DFT results

At the HISS level, ordered HgSe₀.₁₂₅Te₀.₈₇₅ in Pmm2 shows a calculated smallest direct gap of 0.160 eV.

According to PET-OMat-S (machine-learned potential), Cu₂SiTe₃ in Imm2 (under 2 GPa pressure) has a bulk modulus B of 62 GPa.

According to HSE06, C40 WAl₂ (under 6 GPa pressure) has an average DOS within approximately ±0.2 eV of the Fermi level of 0.528 states/eV per atom.

At the rev-vdW-DF2 level, CaAt₂ in P3̄m1 shows a V/N of 43.1 Å3/atom.

At the r2SCAN level, Ta₂O₅ in C2/m (remark: doubtful: it relaxed to a cell whose proportions differ from the given one's by over 8%) shows a hole effective mass m_h* harmonically averaged over directions of 1.270 mₑ.

At the PBEsol level, VPd₅Si in P4/mmm shows a formation enthalpy of -0.47 eV/atom.

According to r2SCAN, ZnWN₂ in P6₃/mmc has a V/N of 9.8 Å3/atom.

According to r²SCAN+D3(BJ), WSBr₄ in P1̄ (under 0.5 GPa pressure) has a V/N of 28.3 Å3/atom. In the lab, WSBr4 (P21/c) at ambient pressure shows a volume of 29.21 Å³/atom (diffraction).

At the SevenNet-l3i5 (machine-learned potential) level, CsRbLa₂O₄ in P6̄m2 (under uniaxial strain of -3% in the [11̄00] direction) shows a V/N of 20.6 Å3/atom.

At the PBEsol level, Cs2O in R-3m (on the lattice of Rb2O) shows a VRH shear modulus G of 5.08 GPa, a Young's modulus (Voigt–Reuss–Hill average) of 13.64 GPa, a stiffness matrix element C11 of 24.66 GPa, a stiffness matrix element C12 of 11.11 GPa and a stiffness matrix element C13 of 10.66 GPa.

According to PBEsol, LiCuSO₄ in I4̄ (remark: without LO-TO splitting) has a highest phonon wavenumber at q = 0 (without LO–TO splitting) of 1033 1/cm.

According to WC, Fe₄Pt in I4/m has a total magnetic moment per atom of 2.18 μB per atom.

According to r2SCAN, Zr3TaIn2C2 in P3m1 has a V/N of 17.6 Å3/atom.

According to SevenNet-l3i5 (machine-learned potential), Y₂ScAlO₆ in R3̄ (under uniaxial strain of +1.6% in the [0001] direction) has a V/N of 11.8 Å3/atom.

At the r2SCAN level, Ba₅Ga₅Sn in P6̄m2 (under biaxial strain of +2.4% in the (0001) plane, other dimensions fixed) shows a calculated electronic band gap of 0.00 eV.

At the HSE12s level, Mg₆Ir₂Ag in P3̄m1 shows a calculated electronic band gap of 0.00 eV.